Calculated properties

[PBEsol] Si2GeSn [P-4m2], -1% [001] uniaxial strain (remark: without LO-TO splitting): maximum zone-center phonon frequency (no LO-TO splitting) = 377 cm-1
[PBE+D3] Al3Ga3PAs5 [P3m1]: reciprocal of the direction-averaged inverse hole effective mass = 0.184 m_e
[PBE] NiPtFeMn [Pmm2], -0.5% (001) biaxial strain: cell parameter a = 2.714 angstrom, b-axis length = 3.567 angstrom, c lattice constant = 5.421 angstrom, density ρ = 11.53 g cm⁻³, nearest-neighbor distance averaged over all atoms = 2.596 angstrom, minimum first-shell distance around Mn = 2.601 angstrom
[PBEsol] cubic silver tantalate (remark: without LO-TO splitting): maximum zone-center phonon frequency (no LO-TO splitting) = 562 cm-1
[PBEsol] VTiO4 [Cmmm], +0.5% [001] uniaxial strain: cell parameter a = 6.430 angstrom, b-axis length = 6.491 angstrom, c lattice constant = 2.889 angstrom, density ρ = 4.484 g cm⁻³, nearest-neighbor distance averaged over all atoms = 1.922 angstrom, minimum first-shell distance around V = 1.913 angstrom
[r2SCAN] LaTlSSe [R3m]: reciprocal of the direction-averaged inverse hole effective mass = 0.416 m_e
[PBE] ceria (ceric oxide) [Fm-3m]: average volume per atom = 13.7 Å³/atom [measured: volume 13.20 Å³/atom (diffraction)]
[PBE+rVV10L] NbTa2C3 [P-3m1] (remark: doubtful): DOS at the Fermi level = 0.298 states/eV per atom
[PET-OMat-S (machine-learned potential)] AgCo2 [P-3m1]: bulk modulus B0 = 141 GPa
[r2SCAN] alpha-titanium [P63/mmc]: density of electronic states g(E) within roughly 0.2 eV on either side of the Fermi level = 0.933 states/eV per atom, mean Fermi velocity ⟨vF⟩ = 3.114 10⁵ m/s
[PBEsol] PtCo [Pm-3m]: magnetic moment = 1.13 Bohr magnetons per atom [measured: PtCo (L1_0, P4/mmm): saturation moment per atom 0.95 μB (sample only partially ordered, neutron diffraction)]
[PBEsol] Mg3Cd3S5Se [P3m1]: CBM effective mass = 0.19 m_e